ordered P$_2$Se$_{2.5}$S$_{0.5}$ (space group Cm) by r2SCAN+D4 (remark: doubtful: the cell and its end members may not have kept one structure) -> formation energy referenced to the C2/m phases of P$_2$Se$_3$ and P$_2$S$_3$ 11.61 meV/atom
Mn1 S2 Zn1, thin (110)-oriented layer, around 7 Å thick, {100} surface in the parent cubic setting, substitutional Sn on the outermost Mn sites by LDA (remark: doubtful) -> spin polarization ratio near the Fermi energy 8.64 %
zirconium germanate (space group F222) by rigid-ion Morse (force field) (remark: doubtful: it relaxed to a cell whose proportions differ from the given one's by over 8%) -> atomic volume 12.3 Å³/atom; vs observed: ZrGeO4 (I41/a): volume = 10.41 Å³/atom (diffraction)
Ge1 Pt3 Si1 (space group Cmcm), antimony-for-germanium substitution, 1 of 6 replaced by GGA-PBE -> near-Fermi-level density of states (DOS, window half-width ≈ 0.4 eV) 0.332 states/eV per atom